{"compound": "Sr3VSnO7", "space_group": "I4mm, tetragonal", "method": "PBE+U", "formation energy per atom [eV atom⁻¹]": -2.83}
{"compound": "Mg3ZnO4", "space_group": "P3m1", "method": "HSE06", "theoretical E_g [eV]": 3.73}
{"compound": "HfTi2NiSi4", "space_group": "Pm", "system": "-0.5% uniaxial strain along [001]", "method": "PBEsol", "density of states within about 0.2 eV of the Fermi energy [states/eV per atom]": 0.515, "E_strained − E_unstrained [meV/atom]": 0.014, "uniaxial stress (tension positive) [GPa]": -0.206}
{"compound": "Ti3TaNb4Ru8", "space_group": "P4mm, tetragonal", "system": "-0.5% biaxial strain parallel to (100)", "method": "r2SCAN", "remark": "doubtful", "E_strained − E_unstrained [meV/atom]": 1.334}
{"compound": "Y2Co3Si5", "space_group": "C2/c, monoclinic", "method": "PBE", "max. atomic spin moment m_s [Bohr magnetons]": 0.320}
{"compound": "Al5Ga3Te4Se4", "system": "sheet, -0.8% biaxial strain in its plane", "method": "PBEsol", "remark": "doubtful", "electron affinity [eV]": 3.89}
{"compound": "half-Heusler MnPtSn", "space_group": "F-43m", "system": "at 12 GPa", "method": "r2SCAN", "V/N [Å³/atom]": 18.3, "experimental value": "MnPtSn (F-43m) at ambient pressure: volume 20.48 Å³/atom (diffraction)"}
{"compound": "GeSi3C3Sn", "space_group": "Cm, monoclinic", "system": "+2.25% biaxial strain parallel to (001)", "method": "r2SCAN", "density of states within about 0.2 eV of the Fermi energy [states/eV per atom]": 0.031, "E_strained − E_unstrained [meV/atom]": 13.35, "mean biaxial stress (tension positive) [GPa]": 6.665}
{"compound": "Ru4PdNi3Si4", "space_group": "Pm, monoclinic", "method": "r2SCAN", "formation energy per atom [eV atom⁻¹]": -0.45}
{"compound": "ordered ZrS1.5Te0.5", "space_group": "R-3m, rhombohedral", "method": "PBEsol", "V/N [Å³/atom]": 24.3}
{"compound": "α-cristobalite-like CO2", "space_group": "P4_12_12, tetragonal", "system": "+1% uniaxial strain parallel to [001]", "method": "PBE", "harmonic average of the effective mass of holes over crystal directions [m0]": 1.481}
{"compound": "BiSb3Se3Te3", "space_group": "R3m, rhombohedral", "system": "-1.5% biaxial strain parallel to (001)", "method": "PET-OMAD-S+D3(BJ) (machine-learned potential)", "E_strained − E_unstrained [meV/atom]": 1.908, "mean biaxial stress (tension positive) [GPa]": -0.802}
{"compound": "MnWF6", "space_group": "R-3, rhombohedral", "system": "+1.6% biaxial strain parallel to (0001)", "method": "PET-OMat-S (machine-learned potential)", "V/N [Å³/atom]": 17.1}
{"compound": "KMo2Mn2O10", "space_group": "C2/m, monoclinic", "method": "PBE+U", "V/N [Å³/atom]": 16.3}
{"compound": "ZrHf4Nb3N8", "space_group": "R3m, rhombohedral", "system": "10 GPa", "method": "optB88-vdW", "density of states within about 0.4 eV of the Fermi energy [states/eV per atom]": 0.305}
{"compound": "Ag2Cu3InSn2", "space_group": "Pm, monoclinic", "system": "4.5 GPa", "method": "r2SCAN", "V/N [Å³/atom]": 17.2}
{"compound": "rock-salt ZrC", "method": "LDA", "density of states within about 0.2 eV of the Fermi energy [states/eV per atom]": 0.151, "average electron speed at the Fermi level [10⁵ m/s]": 5.575}
{"compound": "Mg3Co5O8", "space_group": "Pm, monoclinic", "method": "PBEsol", "remark": "not the ground state", "theoretical density [g/cm^3]": 4.622, "⟨d_NN⟩ [angstrom]": 1.920, "unit-cell parameter a [angstrom]": 7.473, "unit cell dimension b [angstrom]": 3.180, "length of lattice vector c [angstrom]": 7.547, "angle between the a and c axes of the conventional cell [degrees]": 96.84}
{"compound": "CaGa2SnO6", "space_group": "R-3", "system": "at 3 GPa", "method": "PBEsol", "remark": "doubtful", "harmonic average of the effective mass of holes over crystal directions [m0]": 1.853}
{"compound": "novgorodovaite (CaCH2O3Cl)", "system": "-0.5% biaxial strain parallel to (001)", "method": "HSE06@PBE", "theoretical E_g [eV]": 5.22}
{"compound": "TaVMoO8", "space_group": "P1, triclinic", "system": "ordered P1 structure with 80% unlike-atom pairs", "method": "r2SCAN+rVV10", "remark": "doubtful: the cells may differ in a second way, such as a distortion that only some of them made, so their differences needn't come from the stated change", "energy relative to the Cm ordering [meV/atom]": -1.287}
{"compound": "AlB3N3Sb", "space_group": "Imm2, orthorhombic", "method": "rev-vdW-DF2", "electron effective mass m* [m0]": 0.56}
{"compound": "BeZnO2", "space_group": "P3m1, trigonal", "system": "-1.5% uniaxial deformation along [1-100], cell otherwise fixed", "method": "PBE", "⟨d_NN⟩ [angstrom]": 1.722, "d_min(Zn–first shell) [angstrom]": 1.939, "largest Zn–ligand distance in the first coordination shell [angstrom]": 1.963}
{"compound": "ordered Si0.5Sn0.5", "space_group": "P6_3mc, hexagonal", "method": "PBE+SOC", "remark": "doubtful: it includes the strain energy of another functional's geometry", "total-energy difference E − E_Pmma [meV/atom]": -264.5}